Calculated properties

Mg₅NiO₆ [C2/m, #12] by PBEsol => bulk modulus 166 GPa
Pb2CdSnSe4 [R3m], +1.6% uniaxial strain along [0001], other dimensions held by HSE06 => theoretical smallest direct gap 0.831 eV, energy relative to the unstrained cell 1.244 meV/atom, uniaxial stress, positive in tension 0.820 GPa
Zr4InGeN2 [P-6m2] by HSE06 => lowest optical phonon at the zone centre (negative if imaginary) 73.20 cm⁻¹
Cs2RbInF6 [Fm-3m] by DD-RSH-CAM => theoretical band gap 11.50 eV
cadmium(II) selenide [P4₂/mnm, #136] by r²SCAN (remark: without LO-TO splitting) => highest zone-center phonon 192 cm-1
TaCu2Ga3 [P4/mmm] by PET-OMat-S (machine-learned potential) (remark: without LO-TO splitting) => highest zone-center phonon 199 cm-1
SrAlB₂O₆ [R-3, #148] by MACE-MPA-0 (machine-learned potential) => formation energy -2.75 eV/atom
RbBrF₂ [P6₃/mmc, #194], (0001) in-plane biaxial strain of +2% by LDA => volume 24.7 Å³/atom
SrZnC₂O₆ [R-3, #148], (10-10) in-plane biaxial strain of -0.75% by DD-PBE0 => theoretical band gap 8.04 eV
Ge3Sn3Se2Te4 [C2/m] by LDA => formation energy -0.18 eV/atom
TiMoGe₂Si₂ [Amm2, #38], -1% axial strain in the [001] direction by r²SCAN => lattice constant a 4.629 Å, lattice constant b 4.657 Å, lattice constant c 8.050 Å, density 6.608 g/cm³, mean distance to the nearest neighbour 2.651 Å, shortest distance from Si to its first shell of neighbours 2.631 Å
PtAu [P6₃/mmc, #194] by PBEsol => resistivity from phonons at 300 K (in the basal plane) 5.564 μΩ cm, resistivity from phonons at 300 K (along c) 5.845 μΩ cm, electron-phonon coupling constant λ 0.227, electrons' mean free path at 300 K 16.78 nm [observed: Au0.5Pt0.5 (alloy): resistivity 43.5 μΩ cm (quenched single-phase solid solution, approximate maximum near 50% Au)]
Ga₃AlN₂P₂ [P3m1, #156] by HSE06 (remark: doubtful: differences from other cells or methods may come from unequal k-meshes, smearings or other settings; without LO-TO splitting) => highest zone-center phonon 655 cm-1
ZrTaSi [Fmmm, #69] by PET-OMAD-S (machine-learned potential) => lowest optical phonon at the zone centre (negative if imaginary) 105.0 cm⁻¹
BaAu₂O₄ [I4₁/a, #88], -1.2% axial strain in the [001] direction by r²SCAN => energy relative to the unstrained cell 1.118 meV/atom, uniaxial stress, positive in tension -1.934 GPa
Ta₂Co [I4/mcm, #140], (001) in-plane biaxial strain of -1% by PET-OMAD-S (machine-learned potential) => volume 14.9 Å³/atom [observed: unstrained Ta2Co (I4/mcm): volume 15.49 Å³/atom (diffraction)]
Ni₅Tl [Cmmm, #65] by PBEsol => volume 12.1 Å³/atom
NiAs-type aluminium arsenide [P6₃/mmc, #194], (0001) in-plane biaxial strain of -1.2% by r²SCAN => density of states within about 0.2 eV of the Fermi level 0.182 states/eV per atom, mean Fermi velocity 6.419 10⁵ m/s, energy relative to the unstrained cell 2.585 meV/atom, mean in-plane stress, positive in tension -1.871 GPa
Zn₂Si [Fm-3m, #225] by r²SCAN => lowest optical phonon at the zone centre (negative if imaginary) 135.8 cm⁻¹
ordered Mg₀.₆Zn₀.₄ [Immm, #71] by r²SCAN => volume 19.1 Å³/atom
ordered MnAl₀.₂₅In₀.₇₅ [I4/mmm, #139] by MACE-MPA-0 (machine-learned potential) => volume 16.6 Å³/atom
BaZnGa₂Al [I-4m2, #119] by LDA => volume 20.9 Å³/atom
Mo₃S₅Se [P3m1, #156] by r²SCAN+D3(BJ) => lattice constant a 3.192 Å, lattice constant c 18.60 Å, density 5.331 g/cm³, mean distance to the nearest neighbour 2.415 Å
Hg2SnSiP4 [I-4] by HSE06 => formation energy -0.08 eV/atom